orthorhombic K$_{3}$VO$_{4}$ (potassium orthovanadate) [Pnma, no. 62], nonmagnetic calculation by r2SCAN+U => volume 17.4 Å3/atom; vs lab value: K3VO4 (I-42m): volume = 17.82 Å³/atom (diffraction)
(100)-oriented monoclinic InCoHf$_{2}$ surface [C2/m, no. 12], nonmagnetic calculation by r²SCAN => specific surface energy 1.73 J m⁻²
(100)-oriented B20 RuGe surface by r²SCAN => E$_{vac}$ − E$_{F}$ 4.60 eV
orthorhombic ZrCrCuSe$_{4}$ [Imma, no. 74] by r²SCAN => B$_{0}$ 75 GPa
trigonal BaZnO$_{2}$ (barium zincate) [P3$_{1}$21, no. 152] by r²SCAN => B$_{0}$ 93 GPa
orthorhombic InBiTe [Pnma, no. 62] by AMSET (on r2SCAN's bands) => electron mobility in the cell 369.5 cm²/Vs, hole mobility (μ$_{h}$) of the cell's absorber 112.6 cm²/Vs
tetragonal ZrAg$_{4}$Se$_{4}$ [I$\bar{4}$2m, no. 121] by r²SCAN => calculated E$_{gap}$ 1.35 eV
orthorhombic AlPSe$_{2}$S$_{2}$ [P222, no. 16] by derived from DFT (r2SCAN) => E$_{g}$ (r2SCAN starting point of G0W0) 2.02 eV